Computed values

## rock-salt strontium monosulfide
GW (G0W0@LDA) results
computed band gap: 4.15 eV
measured: band gap = 4.1 eV

## ordered Bi₂Se₁.₅Te₁.₅ (P2/m, #10)
HSEsol results
computed band gap: 0.48 eV